compound; symmetry; system; theory; remark; result; measured
ZnMoO4; I41/a; -; DD-RSH-CAM; -; computed VBM–CBM gap 4.13 eV; ZnMoO4 (P2/c): band gap = 3.17 eV (powder, diffuse reflectance)
Ru2PtIn; I4/mmm; -; PET-MAD-S 1.6 (machine-learned potential); without LO-TO splitting; ω_max(Γ) 230 cm^-1; -
Zn5STe4; R3m; +2.25% shear strain between [11-20] and [0001]; PET-MAD-S 1.6 (machine-learned potential); without LO-TO splitting; ω_max(Γ) 305 cm^-1; -
trigonal Zr3S2Se4; P3m1; -; r²SCAN+rVV10; -; cell volume per atom 24.7 Å3/atom; -
orthorhombic Ti3Mo5; Fmmm; -; PET-MAD-S 1.6 (machine-learned potential); without LO-TO splitting; ω_max(Γ) 301 cm^-1; -
BCT-ZnO; -; +1.6% strain applied along the [001] axis; WC; -; computed VBM–CBM gap 0.74 eV; unstrained ZnO (hexagonal): band gap = 3.44 eV (direct, at low temperature)
KLaSn2O6; C2/m; -; HSE06; without LO-TO splitting; ω_max(Γ) 758 cm^-1; -
tetragonal Ag4Cu; I4/mmm; -; HSE06; -; average DOS within approximately ±0.2 eV of the Fermi level 0.224 states/eV per atom; -